| Formula | Symmetry | System | Method | Volume [Å³ per atom] | measured |
|---|---|---|---|---|---|
| hexagonal yttrium oxide | #164 | - | PBEsol | 13 | Y2O3 (Ia-3): volume 14.87 Å³/atom (diffraction) |
| Sc4AgAl3 | #139 | - | LDA | 19 | - |
| CaIn2PbBr6 | R3 | +1.5% uniaxial strain along [0001] | SevenNet-0 (machine-learned potential) | 38 | - |
| AlAu3 | #221 | - | EAM (force field) | 17 | - |
| Hg2STe | #156 | - | BEEF-vdW | 33 | - |
| W3Mo | #223 | - | MACE-MPA-0 (machine-learned potential) | 16 | - |
| TaMo | #227 | - | r2SCAN | 17 | - |
| chalcopyrite copper indium diselenide | #122 | under 2 GPa pressure | r2SCAN | 24 | CuInSe2 (I-42d) at ambient pressure: volume 24.24 Å³/atom (diffraction) |